Calculated properties

- β-cristobalite-type germania (I-42d): r2SCAN+SOC theoretical band gap 4.5 eV [measured: GeO2 (rutile, P42/mnm): band gap 4.68 eV (10 K, optical absorption)]
- Y5HfN6 (C2/m): AM05 (remark: doubtful: it includes the strain energy of another functional's geometry) formation energy -2.0 eV/atom
- NbVSi3C5 (P3m1): SevenNet-l3i5 (machine-learned potential) (remark: without LO-TO splitting) highest zone-center phonon 830 cm-1
- LuFeSi (Pnma): HSE06 hybrid DFT density of states within about 0.4 eV of the Fermi level 0.630 states/eV per atom